Relaxed structures from a DFT study of Cu on Ge's site in GeSe2 (I-42d)

They can include metastable forms and reference structures, such as a clean host or a free molecule. Learned potentials proposed many of the starting structures, and made any amorphous part.

A periodic cell (1 Cu, 15 Ge and 32 Se atoms, charge -1), relaxed in HSE06:
48
Lattice="-11.5864 0 0 0 -11.5864 0 -5.7932 -5.7932 9.6418" pbc="T T T"
Ge -5.783 -11.568 0.031
Ge -5.787 -5.793 0.007
Cu -0.056 -0.026 0
Se -10.182 -10.021 0.944
Se -1.505 -1.583 0.993
Se -7.21 -7.247 1.211
Se -1.466 -7.198 1.216
Se -10.196 -4.381 1.201
Se -4.341 -4.351 1.192
Se -4.348 -10.144 1.261
Se -7.194 -1.436 1.252
Ge -11.589 -8.735 2.279
Ge -11.688 -2.897 2.299
Ge -5.793 -8.691 2.435
Ge -5.751 -2.891 2.413
Se -10.168 -13.084 3.493
Se -4.264 -13.094 3.618
Se -13.039 -10.103 3.577
Se -10.214 -7.3 3.594
Se -4.347 -7.258 3.634
Se -7.213 -4.309 3.603
Se -7.268 -10.078 3.65
Se -12.999 -4.336 3.676
Ge -14.446 -8.665 4.823
Ge -8.729 -8.65 4.841
Ge -8.746 -2.908 4.752
Ge -14.465 -2.951 4.884
Se -10.125 -4.402 5.942
Se -7.307 -13.071 5.975
Se -13.054 -13.027 6.049
Se -10.14 -10.158 6.007
Se -4.305 -10.095 6.035
Se -13.063 -7.212 6.063
Se -7.306 -7.224 6.072
Se -4.321 -4.354 6.13
Ge -14.492 -11.573 7.235
Ge -8.698 -11.602 7.194
Ge -8.681 -5.711 7.308
Ge -14.507 -5.824 7.376
Se -12.982 -15.935 8.436
Se -15.928 -13.017 8.421
Se -10.128 -13.01 8.443
Se -7.224 -10.178 8.362
Se -10.175 -7.184 8.414
Se -13.04 -10.159 8.459
Se -7.348 -15.899 8.587
Se -15.779 -7.22 8.738
Ge -5.815 -11.604 9.618

A periodic cell (1 Cu, 15 Ge and 32 Se atoms, charge +3), relaxed in HSE06 with forces of up to 0.11 eV/Å left:
48
Lattice="-11.5864 0 0 0 -11.5864 0 -5.7932 -5.7932 9.6418" pbc="T T T"
Ge -5.897 -11.589 0.035
Ge -5.746 -5.783 0.221
Ge -11.599 -5.744 0.164
Se -0.754 -0.77 0.983
Se -10.595 -10.761 1.076
Se -4.423 -10.152 1.168
Se -1.389 -7.397 1.174
Se -7.256 -7.233 1.334
Se -10.139 -4.292 1.326
Se -7.293 -1.456 1.278
Se -4.37 -4.258 1.387
Ge -11.633 -8.979 2.332
Ge -11.416 -2.606 2.401
Ge -5.794 -8.71 2.453
Ge -5.837 -2.825 2.562
Se -10.055 -7.613 3.432
Se -13.049 -3.928 3.457
Se -9.914 -12.862 3.646
Se -13.196 -10.231 3.609
Se -4.369 -7.17 3.564
Se -4.445 -12.882 3.726
Se -7.257 -4.285 3.743
Se -7.007 -10.24 3.799
Ge -14.306 -8.443 4.623
Ge -8.657 -8.918 4.846
Ge -8.74 -14.465 4.921
Ge -2.936 -14.277 4.861
Se -12.74 -7.026 5.616
Se -7.469 -7.089 5.942
Se -4.259 -4.405 5.895
Se -10.396 -4.253 5.887
Se -13.115 -12.832 6.109
Se -10.095 -10.267 6.116
Se -7.298 -13.227 6.339
Se -4.147 -9.484 6.413
Ge -14.298 -5.876 6.927
Ge -9.031 -5.686 7.124
Ge -8.68 -11.637 7.435
Ge -14.4 -11.419 7.493
Se -15.568 -7.743 8.029
Se -7.22 -16.226 8.207
Cu -6.255 -6.84 8.172
Se -10.246 -7.207 8.445
Se -13.316 -16.076 8.539
Se -15.945 -12.868 8.475
Se -10.135 -13.024 8.649
Se -12.874 -10.056 8.629
Se -7.275 -10.123 8.616

A periodic cell (1 Cu, 15 Ge and 32 Se atoms, net moment 3 μB), relaxed in HSE06:
48
Lattice="-11.5864 0 0 0 -11.5864 0 -5.7932 -5.7932 9.6418" pbc="T T T"
Ge -5.792 -11.576 0.004
Ge -5.807 -5.799 0.015
Ge -0.021 -5.803 0.011
Se -10.171 -10.174 1.178
Se -4.35 -10.161 1.229
Se -7.223 -7.262 1.218
Se -1.43 -7.293 1.19
Se -10.195 -4.333 1.199
Se -4.383 -4.339 1.21
Se -7.24 -1.429 1.194
Se -1.435 -1.415 1.155
Ge -11.554 -8.724 2.392
Ge -5.776 -8.689 2.422
Ge -11.653 -2.876 2.375
Ge -5.82 -2.887 2.402
Se -4.346 -13.065 3.605
Se -10.157 -13.044 3.552
Se -13.026 -10.132 3.603
Se -10.159 -7.263 3.628
Se -4.318 -7.271 3.62
Se -13.035 -4.328 3.638
Se -7.265 -4.298 3.62
Se -7.221 -10.094 3.654
Ge -8.745 -14.465 4.803
Ge -14.455 -8.702 4.827
Ge -8.69 -8.663 4.837
Ge -2.928 -2.922 4.828
Se -13.078 -13.061 6.032
Se -7.299 -13.047 6.026
Se -10.127 -10.126 6.022
Se -4.319 -10.13 6.036
Se -13.021 -7.228 5.989
Se -10.16 -4.364 5.978
Se -7.266 -7.222 6.057
Se -4.335 -4.371 6.059
Ge -14.499 -11.606 7.235
Ge -8.709 -11.576 7.23
Ge -14.475 -5.835 7.243
Ge -8.688 -5.726 7.23
Se -13.037 -15.959 8.432
Se -15.961 -13.024 8.438
Se -10.14 -13.004 8.45
Se -13.054 -10.182 8.446
Se -7.245 -10.162 8.436
Se -7.235 -15.923 8.456
Se -15.897 -7.216 8.489
Se -10.089 -7.182 8.469
Cu -5.793 -5.789 9.581

A periodic cell (1 Cu, 15 Ge and 32 Se atoms, charge +3), relaxed in DD-RSH-CAM with forces of up to 0.12 eV/Å left:
48
Lattice="-11.5864 0 0 0 -11.5864 0 -5.7932 -5.7932 9.6418" pbc="T T T"
Ge -5.833 -11.526 0.039
Ge -11.507 -5.768 0.228
Ge -5.78 -5.791 0.288
Se -10.764 -10.791 0.831
Se -0.892 -0.805 0.905
Se -7.223 -1.418 1.219
Se -4.402 -10.13 1.264
Se -1.329 -7.321 1.313
Se -10.137 -4.175 1.292
Se -7.252 -7.265 1.415
Se -4.35 -4.273 1.395
Ge -11.613 -9.057 2.3
Ge -11.518 -2.543 2.332
Ge -5.757 -8.699 2.546
Ge -5.806 -2.779 2.503
Se -10.062 -7.679 3.442
Se -13.094 -3.917 3.41
Se -9.991 -12.818 3.575
Se -13.174 -10.275 3.595
Se -4.288 -7.176 3.608
Se -7.237 -4.283 3.637
Se -4.49 -12.895 3.817
Se -6.97 -10.156 3.97
Ge -14.22 -8.464 4.634
Ge -8.908 -2.995 4.638
Ge -2.946 -14.308 4.879
Ge -8.627 -8.82 4.95
Se -12.672 -7.041 5.635
Se -10.486 -4.389 5.62
Se -7.411 -7.006 6.022
Se -4.221 -4.42 5.952
Se -13.09 -12.878 6.109
Se -10.059 -10.253 6.18
Se -7.464 -13.542 6.416
Se -4.049 -9.512 6.414
Ge -14.258 -5.917 6.94
Ge -8.955 -5.447 7.022
Ge -8.765 -11.649 7.545
Ge -14.362 -11.47 7.495
Se -7.518 -15.309 7.964
Se -15.494 -7.78 8.017
Cu -6.469 -7.612 8.219
Se -13.255 -16.065 8.504
Se -15.918 -12.899 8.507
Se -9.973 -6.96 8.499
Se -7.225 -10.203 8.634
Se -12.891 -10.101 8.672
Se -10.131 -13.062 8.788

A periodic cell (1 Cu, 15 Ge and 32 Se atoms, charge +2, net moment 1 μB), relaxed in DD-RSH-CAM:
48
Lattice="-11.5864 0 0 0 -11.5864 0 -5.7932 -5.7932 9.6418" pbc="T T T"
Ge -5.873 -0.023 0.011
Ge -5.766 -5.797 0.2
Ge -11.578 -5.741 0.188
Se -0.744 -0.865 1.034
Se -10.605 -10.835 1.077
Se -4.425 -10.128 1.124
Se -1.363 -7.396 1.193
Se -7.263 -7.247 1.324
Se -7.291 -1.412 1.27
Se -10.095 -4.319 1.353
Se -4.405 -4.269 1.371
Ge -11.626 -9.021 2.305
Ge -5.809 -8.743 2.436
Ge -11.389 -2.653 2.442
Ge -5.864 -2.803 2.522
Se -10.04 -7.657 3.392
Se -13.055 -3.982 3.427
Se -4.381 -7.187 3.532
Se -13.213 -10.245 3.585
Se -10.008 -12.873 3.746
Se -4.411 -12.904 3.679
Se -7.002 -10.255 3.812
Se -7.258 -4.223 3.774
Ge -14.313 -8.446 4.586
Ge -2.922 -14.317 4.813
Ge -8.629 -8.91 4.846
Ge -8.732 -14.406 4.973
Se -12.736 -7.054 5.594
Se -7.485 -7.067 5.887
Se -4.255 -4.389 5.899
Se -10.352 -4.232 5.926
Se -13.119 -12.846 6.064
Se -10.105 -10.147 6.175
Se -7.292 -13.051 6.263
Se -4.138 -9.501 6.387
Ge -14.271 -5.852 6.883
Ge -8.966 -5.64 7.17
Ge -8.698 -11.564 7.426
Ge -14.407 -11.47 7.466
Se -15.514 -7.762 7.986
Se -7.213 -16.202 8.23
Cu -6.27 -6.815 8.16
Se -15.986 -12.871 8.448
Se -10.272 -7.205 8.373
Se -13.297 -16.087 8.515
Se -10.102 -12.993 8.646
Se -12.908 -10.096 8.604
Se -7.264 -10.109 8.668

A periodic cell (1 Cu, 15 Ge and 32 Se atoms, charge +1), relaxed in DD-RSH-CAM:
48
Lattice="-11.5864 0 0 0 -11.5864 0 -5.7932 -5.7932 9.6418" pbc="T T T"
Ge -5.849 -0.03 0.006
Ge -5.759 -5.784 0.212
Ge -11.616 -5.731 0.174
Se -0.791 -0.877 1.004
Se -10.637 -10.881 1.096
Se -4.433 -10.112 1.136
Se -1.387 -7.419 1.14
Se -7.259 -7.231 1.334
Se -7.265 -1.418 1.275
Se -10.172 -4.305 1.377
Se -4.393 -4.27 1.394
Ge -11.659 -9.054 2.263
Ge -11.457 -2.591 2.448
Ge -5.827 -8.742 2.453
Ge -5.858 -2.808 2.547
Se -10.097 -7.673 3.344
Se -13.035 -3.986 3.502
Se -13.249 -10.265 3.555
Se -4.384 -7.201 3.555
Se -9.975 -12.888 3.731
Se -4.406 -12.91 3.704
Se -7.063 -10.251 3.783
Se -7.243 -4.232 3.796
Ge -14.293 -8.456 4.585
Ge -8.683 -8.883 4.82
Ge -2.927 -14.33 4.852
Ge -8.75 -14.432 4.985
Se -12.717 -7.023 5.537
Se -7.496 -7.13 5.866
Se -4.248 -4.386 5.963
Se -10.323 -4.275 5.968
Se -13.131 -12.84 6.096
Se -10.14 -10.164 6.145
Se -7.312 -13.045 6.244
Se -4.116 -9.48 6.401
Ge -14.251 -5.885 6.889
Ge -8.868 -5.655 7.203
Ge -8.713 -11.554 7.403
Ge -14.403 -11.437 7.487
Se -15.482 -7.735 7.997
Cu -6.104 -6.769 8.015
Se -7.149 -16.169 8.218
Se -10.221 -7.201 8.406
Se -13.281 -16.104 8.517
Se -15.981 -12.85 8.457
Se -10.124 -12.981 8.63
Se -12.909 -10.072 8.646
Se -7.277 -10.095 8.626

A periodic cell (1 Cu, 15 Ge and 32 Se atoms, net moment 1 μB), relaxed in DD-RSH-CAM:
48
Lattice="-11.5864 0 0 0 -11.5864 0 -5.7932 -5.7932 9.6418" pbc="T T T"
Ge -5.788 -11.586 0.026
Ge -11.586 -5.784 0.069
Ge -5.8 -5.795 0.096
Se -4.378 -10.138 1.246
Se -1.418 -7.335 1.179
Se -10.166 -4.271 1.218
Se -7.221 -1.446 1.225
Se -0.913 -0.845 1.25
Se -10.72 -10.819 1.251
Se -7.229 -7.263 1.272
Se -4.374 -4.343 1.288
Ge -11.732 -8.902 2.41
Ge -11.463 -2.7 2.428
Ge -5.809 -8.728 2.473
Ge -5.787 -2.847 2.459
Se -10.091 -7.523 3.366
Se -13.077 -4.097 3.402
Se -4.353 -12.969 3.632
Se -9.987 -12.998 3.711
Se -13.183 -10.172 3.722
Se -7.224 -10.201 3.663
Se -4.409 -7.273 3.696
Se -7.167 -4.288 3.712
Ge -14.467 -14.378 4.809
Ge -8.709 -8.79 4.817
Ge -8.678 -14.518 4.911
Ge -14.508 -8.642 4.913
Se -12.894 -7.18 5.799
Se -10.26 -4.399 5.825
Se -7.402 -7.187 5.951
Se -4.175 -4.393 5.96
Se -13.016 -13.045 6.098
Se -7.296 -13.015 6.105
Se -4.306 -10.158 6.105
Se -10.16 -10.127 6.102
Ge -14.268 -5.819 7.137
Ge -8.863 -5.753 7.165
Ge -14.453 -11.593 7.292
Ge -8.72 -11.567 7.302
Se -7.524 -15.859 8.303
Se -15.641 -7.285 8.25
Se -12.982 -15.93 8.456
Se -15.915 -12.994 8.517
Se -10.139 -12.992 8.52
Se -13.019 -10.175 8.504
Se -7.243 -10.155 8.509
Se -10.165 -7.234 8.467
Cu -5.741 -5.724 8.569

A periodic cell (1 Cu, 15 Ge and 32 Se atoms, charge -2, net moment 1 μB), relaxed in DD-RSH-CAM:
48
Lattice="-11.5864 0 0 0 -11.5864 0 -5.7932 -5.7932 9.6418" pbc="T T T"
Ge -5.797 -5.797 0.002
Ge -0.013 -5.8 0.005
Ge -5.787 -0.002 -0.001
Se -10.101 -10.007 1.1
Se -1.516 -1.571 1.097
Se -4.378 -10.152 1.243
Se -7.222 -7.263 1.184
Se -1.41 -7.221 1.242
Se -10.212 -4.374 1.245
Se -4.371 -4.342 1.193
Se -7.205 -1.45 1.223
Ge -11.491 -8.706 2.341
Ge -11.716 -2.879 2.337
Ge -5.807 -8.699 2.422
Ge -5.785 -2.895 2.42
Se -10.164 -13.079 3.506
Se -13.012 -10.1 3.537
Se -4.341 -7.284 3.607
Se -7.247 -4.308 3.608
Se -4.348 -13.108 3.678
Se -7.252 -10.077 3.669
Se -10.181 -7.249 3.689
Se -13.001 -4.341 3.704
Ge -14.425 -8.693 4.781
Ge -8.758 -2.894 4.769
Ge -8.697 -8.633 4.861
Ge -14.49 -2.961 4.877
Se -13.035 -7.21 5.945
Se -10.143 -4.383 5.939
Se -13.073 -13.042 6.04
Se -7.312 -13.04 5.963
Se -10.115 -10.138 6.024
Se -4.29 -10.135 5.97
Se -7.285 -7.225 6.105
Se -4.309 -4.379 6.122
Ge -14.495 -11.576 7.217
Ge -8.694 -11.599 7.208
Ge -14.493 -5.906 7.3
Ge -8.673 -5.679 7.284
Se -13 -15.993 8.396
Se -15.935 -12.997 8.418
Se -7.238 -10.184 8.398
Se -10.158 -7.179 8.39
Se -7.354 -15.877 8.51
Se -10.122 -13.01 8.459
Se -13.05 -10.168 8.454
Se -15.783 -7.294 8.556
Cu -5.797 -5.8 9.633

A periodic cell (1 Cu, 15 Ge and 32 Se atoms, charge -3), relaxed in DD-RSH-CAM:
48
Lattice="-11.5864 0 0 0 -11.5864 0 -5.7932 -5.7932 9.6418" pbc="T T T"
Ge -11.591 -5.797 0.033
Se -4.381 -10.158 1.224
Se -10.077 -10.047 1.183
Se -7.216 -7.272 1.173
Se -4.381 -4.331 1.181
Se -1.524 -1.519 1.161
Se -7.21 -1.448 1.189
Se -1.373 -7.235 1.27
Se -10.229 -4.348 1.264
Ge -11.753 -2.842 2.349
Ge -11.434 -8.724 2.369
Ge -5.799 -8.706 2.418
Ge -5.797 -2.882 2.411
Se -10.146 -13.065 3.498
Se -13.019 -10.102 3.527
Se -4.339 -7.287 3.601
Se -7.246 -4.299 3.607
Se -4.36 -13.103 3.673
Se -7.236 -10.079 3.675
Se -10.176 -7.224 3.739
Se -12.985 -4.344 3.736
Ge -14.417 -8.703 4.774
Ge -8.766 -2.882 4.769
Ge -8.68 -8.62 4.866
Ge -14.498 -2.967 4.869
Se -13.026 -7.197 5.892
Se -10.145 -4.392 5.906
Se -13.087 -13.033 6.034
Se -7.309 -13.022 5.956
Se -10.098 -10.135 6.031
Se -4.293 -10.145 5.964
Se -7.272 -7.24 6.126
Se -4.308 -4.363 6.127
Ge -14.508 -11.58 7.224
Ge -8.68 -11.592 7.22
Ge -14.513 -5.945 7.281
Ge -8.633 -5.627 7.274
Se -13.014 -16.007 8.365
Se -7.297 -15.855 8.441
Se -15.937 -13.004 8.436
Se -7.233 -10.179 8.425
Se -10.126 -7.153 8.376
Se -10.105 -13.013 8.467
Se -13.06 -10.165 8.455
Se -15.824 -7.3 8.483
Ge -11.59 -11.591 9.633
Cu -17.369 -5.793 9.64
Ge -11.581 -5.794 9.604

A periodic cell (1 Cu, 15 Ge and 32 Se atoms, charge -1), relaxed in DD-RSH-CAM with forces of up to 0.11 eV/Å left:
48
Lattice="-11.5864 0 0 0 -11.5864 0 -5.7932 -5.7932 9.6418" pbc="T T T"
Ge -5.778 -11.57 0.026
Ge -5.786 -5.793 0
Cu -0.054 -0.023 0
Se -10.175 -10.004 0.95
Se -1.508 -1.608 0.994
Se -7.2 -7.245 1.21
Se -1.451 -7.2 1.212
Se -10.208 -4.387 1.205
Se -4.355 -4.349 1.192
Se -4.363 -10.141 1.264
Se -7.182 -1.436 1.252
Ge -11.586 -8.732 2.287
Ge -11.687 -2.899 2.307
Ge -5.795 -8.688 2.443
Ge -5.752 -2.891 2.421
Se -10.17 -13.081 3.495
Se -4.269 -13.098 3.627
Se -13.036 -10.109 3.573
Se -10.213 -7.295 3.596
Se -4.349 -7.255 3.637
Se -7.213 -4.313 3.603
Se -7.268 -10.079 3.651
Se -13.002 -4.34 3.675
Ge -8.746 -2.908 4.742
Ge -14.443 -8.664 4.811
Ge -8.728 -8.648 4.835
Ge -14.465 -2.953 4.881
Se -10.115 -4.398 5.939
Se -7.321 -13.07 5.974
Se -13.064 -13.028 6.05
Se -10.126 -10.157 6.007
Se -4.289 -10.096 6.028
Se -13.071 -7.214 6.06
Se -7.319 -7.22 6.074
Se -4.314 -4.356 6.129
Ge -14.49 -11.571 7.239
Ge -8.699 -11.603 7.202
Ge -8.688 -5.71 7.313
Ge -14.501 -5.821 7.375
Se -12.98 -15.937 8.44
Se -15.93 -13.014 8.413
Se -10.129 -13.014 8.442
Se -7.229 -10.175 8.362
Se -10.175 -7.19 8.414
Se -13.04 -10.158 8.461
Se -7.372 -15.886 8.589
Se -15.758 -7.222 8.735
Ge -5.815 -11.602 9.607

A periodic cell (1 Cu, 15 Ge and 32 Se atoms, charge -1), relaxed in DD-RSH-CAM:
48
Lattice="-11.5864 0 0 0 -11.5864 0 -5.7932 -5.7932 9.6418" pbc="T T T"
Cu -0.054 -11.547 0.016
Se -1.499 -1.694 1.029
Se -10.123 -10.031 1.122
Se -4.387 -10.135 1.237
Se -7.222 -7.259 1.193
Se -1.419 -7.211 1.242
Se -10.193 -4.353 1.192
Se -4.38 -4.354 1.193
Se -7.2 -1.429 1.233
Ge -11.512 -8.702 2.35
Ge -5.806 -8.683 2.437
Ge -11.666 -2.956 2.404
Ge -5.768 -2.875 2.406
Se -10.183 -13.071 3.51
Se -4.206 -13.1 3.564
Se -13.01 -10.102 3.563
Se -4.336 -7.268 3.618
Se -7.213 -4.276 3.63
Se -7.254 -10.065 3.677
Se -10.203 -7.233 3.679
Se -13.008 -4.389 3.717
Ge -14.456 -8.704 4.795
Ge -8.709 -8.618 4.85
Ge -8.746 -2.875 4.779
Ge -14.466 -2.968 4.896
Se -10.143 -4.365 5.929
Se -7.32 -12.997 5.959
Se -4.309 -10.158 5.981
Se -10.132 -10.107 6.026
Se -13.071 -7.25 6.009
Se -13.054 -13.048 6.054
Se -7.306 -7.201 6.095
Se -4.334 -4.367 6.109
Ge -14.497 -11.589 7.225
Ge -8.709 -11.555 7.211
Ge -14.533 -5.89 7.317
Ge -8.69 -5.669 7.282
Se -13.036 -15.986 8.405
Se -15.929 -13.02 8.428
Se -7.186 -10.161 8.369
Se -10.164 -7.17 8.398
Se -7.358 -15.863 8.505
Se -10.106 -12.994 8.454
Se -13.057 -10.169 8.451
Se -15.844 -7.302 8.571
Ge -11.589 -17.363 9.64
Ge -11.6 -11.594 9.64
Ge -5.806 -11.612 9.634

A periodic cell (1 Cu, 15 Ge and 32 Se atoms, charge +1, net moment 2 μB), relaxed in DD-RSH-CAM:
48
Lattice="-11.5864 0 0 0 -11.5864 0 -5.7932 -5.7932 9.6418" pbc="T T T"
Ge -5.855 -11.577 0.008
Ge -11.55 -5.766 0.142
Ge -5.781 -5.801 0.169
Se -10.633 -10.774 1.081
Se -0.783 -0.797 1.055
Se -4.412 -10.135 1.185
Se -1.359 -7.343 1.236
Se -7.245 -7.261 1.319
Se -10.112 -4.262 1.272
Se -4.394 -4.299 1.347
Se -7.25 -1.417 1.257
Ge -11.635 -8.974 2.353
Ge -11.414 -2.63 2.399
Ge -5.805 -8.74 2.473
Ge -5.822 -2.808 2.507
Se -10.047 -7.595 3.419
Se -13.048 -4.017 3.365
Se -13.153 -10.24 3.637
Se -4.364 -7.263 3.628
Se -10.001 -12.873 3.703
Se -4.378 -12.909 3.667
Se -7.236 -4.231 3.737
Se -7.091 -10.255 3.762
Ge -2.894 -14.353 4.784
Ge -8.637 -8.866 4.849
Ge -14.368 -8.582 4.76
Ge -8.737 -14.426 4.917
Se -12.829 -7.076 5.69
Se -7.476 -7.047 5.911
Se -4.236 -4.361 5.912
Se -10.36 -4.257 5.853
Se -13.07 -12.967 6.077
Se -7.316 -13.056 6.208
Se -10.105 -10.124 6.18
Se -4.184 -9.871 6.245
Ge -14.341 -5.85 7.009
Ge -8.982 -5.633 7.153
Ge -8.697 -11.57 7.402
Ge -14.421 -11.537 7.375
Se -7.318 -16.084 8.247
Se -15.559 -7.553 8.151
Cu -6.178 -6.584 8.181
Se -10.253 -7.195 8.389
Se -13.191 -16.009 8.486
Se -15.928 -12.949 8.498
Se -10.092 -12.997 8.633
Se -12.946 -10.146 8.555
Se -7.224 -10.136 8.6

A periodic cell (1 Cu, 15 Ge and 32 Se atoms, charge +3, net moment 2 μB), relaxed in DD-RSH-CAM:
48
Lattice="-11.5864 0 0 0 -11.5864 0 -5.7932 -5.7932 9.6418" pbc="T T T"
Ge -5.873 -11.59 0.034
Ge -11.583 -5.754 0.189
Ge -5.758 -5.777 0.2
Se -0.748 -0.833 1.032
Se -10.611 -10.799 1.063
Se -4.393 -10.146 1.155
Se -1.375 -7.396 1.206
Se -7.234 -7.254 1.319
Se -7.279 -1.417 1.276
Se -10.127 -4.308 1.357
Se -4.381 -4.26 1.371
Ge -11.629 -9.006 2.33
Ge -5.767 -8.714 2.446
Ge -5.849 -2.811 2.53
Ge -11.419 -2.66 2.456
Se -10.037 -7.634 3.404
Se -13.096 -3.974 3.439
Se -13.199 -10.242 3.615
Se -4.352 -7.168 3.558
Se -10.018 -12.851 3.724
Se -4.442 -12.898 3.721
Se -7.267 -4.254 3.735
Se -6.962 -10.228 3.827
Ge -14.302 -8.447 4.622
Ge -8.629 -8.914 4.826
Ge -8.747 -14.431 4.905
Ge -2.943 -14.296 4.851
Se -12.732 -7.04 5.625
Se -7.465 -7.043 5.892
Se -4.263 -4.416 5.911
Se -10.393 -4.238 5.863
Se -13.129 -12.849 6.101
Se -10.065 -10.201 6.148
Se -7.291 -13.201 6.317
Se -4.145 -9.499 6.409
Ge -14.266 -5.851 6.922
Ge -9.058 -5.684 7.085
Ge -8.675 -11.617 7.43
Ge -14.404 -11.452 7.498
Se -15.543 -7.745 8.005
Cu -6.312 -6.83 8.158
Se -7.333 -16.156 8.268
Se -10.211 -7.202 8.449
Se -13.272 -16.061 8.523
Se -15.968 -12.88 8.473
Se -10.123 -13.004 8.643
Se -12.906 -10.065 8.627
Se -7.258 -10.134 8.64

A periodic cell (1 Cu, 15 Ge and 32 Se atoms, net moment 3 μB), relaxed in DD-RSH-CAM:
48
Lattice="-11.5864 0 0 0 -11.5864 0 -5.7932 -5.7932 9.6418" pbc="T T T"
Ge -5.791 -11.585 0.016
Ge -5.812 -5.78 0.004
Se -10.109 -10.065 1.117
Se -1.517 -1.458 1.147
Se -4.34 -10.177 1.244
Se -7.2 -7.262 1.203
Se -1.412 -7.301 1.198
Se -10.236 -4.345 1.216
Se -4.393 -4.337 1.217
Se -7.222 -1.447 1.202
Ge -11.492 -8.704 2.389
Ge -5.748 -8.661 2.422
Ge -11.718 -2.905 2.374
Ge -5.818 -2.893 2.425
Se -10.212 -13.04 3.511
Se -12.976 -10.137 3.564
Se -4.275 -7.269 3.612
Se -7.298 -4.3 3.604
Se -4.394 -13.093 3.688
Se -7.186 -10.048 3.682
Se -10.143 -7.222 3.651
Se -13.073 -4.354 3.658
Ge -14.415 -8.722 4.803
Ge -8.669 -8.614 4.845
Ge -8.777 -2.864 4.761
Ge -2.959 -2.958 4.874
Se -10.196 -4.331 5.948
Se -7.335 -13.037 5.993
Se -4.285 -10.17 5.971
Se -10.105 -10.093 6.01
Se -13.006 -7.238 5.958
Se -13.09 -13.101 6.052
Se -7.264 -7.166 6.091
Se -4.327 -4.44 6.105
Ge -14.491 -11.61 7.225
Ge -8.715 -11.558 7.222
Ge -8.734 -5.683 7.21
Ge -14.47 -5.924 7.288
Se -12.993 -15.999 8.39
Se -15.961 -13.028 8.424
Se -10.145 -12.98 8.439
Se -13.07 -10.175 8.444
Se -7.226 -10.161 8.418
Se -7.388 -15.841 8.546
Se -15.807 -7.307 8.53
Se -10.038 -7.171 8.504
Ge -5.817 -11.607 9.64
Cu -5.765 -5.786 9.552

A periodic cell (16 Ge and 32 Se atoms), relaxed in HSE06 with forces of up to 0.13 eV/Å left:
48
Lattice="-11.5864 0 0 0 -11.5864 0 -5.7932 -5.7932 9.6418" pbc="T T T"
Ge -5.796 -11.585 0.032
Ge -11.582 -5.792 0.032
Ge -5.795 -5.797 0.071
Se -10.158 -10.138 1.208
Se -4.374 -10.142 1.243
Se -1.417 -7.243 1.235
Se -10.157 -4.348 1.237
Se -7.22 -1.452 1.231
Se -1.404 -1.448 1.201
Se -7.23 -7.248 1.261
Se -4.368 -4.352 1.273
Ge -11.583 -8.704 2.426
Ge -11.573 -2.88 2.426
Ge -5.8 -8.7 2.454
Ge -5.792 -2.881 2.453
Se -10.134 -13.038 3.634
Se -4.338 -13.036 3.643
Se -13.02 -10.129 3.639
Se -10.131 -7.286 3.642
Se -13.03 -4.296 3.635
Se -7.23 -10.13 3.668
Se -4.34 -7.281 3.653
Se -7.231 -4.305 3.668
Ge -14.471 -14.458 4.845
Ge -8.701 -14.472 4.849
Ge -14.463 -8.696 4.844
Ge -8.697 -8.712 4.859
Se -13.042 -7.236 6.037
Se -10.122 -4.353 6.038
Se -4.294 -4.346 6.03
Se -13.04 -13.033 6.068
Se -7.289 -13.043 6.078
Se -10.128 -10.15 6.072
Se -4.306 -10.143 6.056
Se -7.286 -7.249 6.053
Ge -14.465 -5.793 7.237
Ge -14.463 -11.587 7.275
Ge -8.697 -11.582 7.287
Ge -8.7 -5.787 7.25
Se -7.238 -15.951 8.436
Se -15.924 -7.213 8.43
Se -13.03 -15.955 8.466
Se -15.92 -13.006 8.473
Se -10.132 -13.005 8.507
Se -13.018 -10.168 8.489
Se -7.232 -10.155 8.472
Se -10.132 -7.211 8.478
Ge -17.37 -17.373 9.635

A periodic cell (16 Ge and 32 Se atoms), relaxed in DD-RSH-CAM with forces of up to 0.13 eV/Å left:
48
Lattice="-11.5864 0 0 0 -11.5864 0 -5.7932 -5.7932 9.6418" pbc="T T T"
Ge -5.794 -11.579 0.023
Ge -11.577 -5.785 0.028
Ge -5.791 -5.791 0.065
Se -10.162 -10.133 1.203
Se -4.377 -10.138 1.236
Se -1.409 -7.238 1.228
Se -10.156 -4.34 1.232
Se -7.214 -1.446 1.223
Se -1.399 -1.44 1.193
Se -7.22 -7.243 1.256
Se -4.369 -4.345 1.268
Ge -11.579 -8.697 2.422
Ge -11.571 -2.873 2.417
Ge -5.788 -2.873 2.447
Ge -5.795 -8.694 2.451
Se -10.131 -13.037 3.628
Se -4.336 -13.029 3.638
Se -13.016 -10.12 3.635
Se -10.125 -7.283 3.636
Se -4.335 -7.277 3.647
Se -13.028 -4.284 3.628
Se -7.225 -10.125 3.663
Se -7.229 -4.293 3.66
Ge -14.47 -14.45 4.838
Ge -8.702 -14.47 4.844
Ge -14.457 -8.688 4.837
Ge -8.693 -8.708 4.853
Se -13.04 -7.226 6.029
Se -7.286 -7.244 6.048
Se -10.122 -4.35 6.03
Se -4.287 -4.338 6.026
Se -13.042 -13.025 6.06
Se -7.287 -13.036 6.071
Se -10.122 -10.145 6.064
Se -4.296 -10.134 6.051
Ge -14.459 -5.785 7.232
Ge -8.697 -5.78 7.241
Ge -14.458 -11.579 7.271
Ge -8.697 -11.577 7.28
Se -7.232 -15.948 8.425
Se -15.921 -7.203 8.419
Se -13.023 -15.948 8.455
Se -15.916 -12.995 8.468
Se -10.128 -12.998 8.502
Se -13.013 -10.164 8.485
Se -7.228 -10.157 8.463
Se -10.129 -7.202 8.47
Ge -17.367 -17.368 9.625
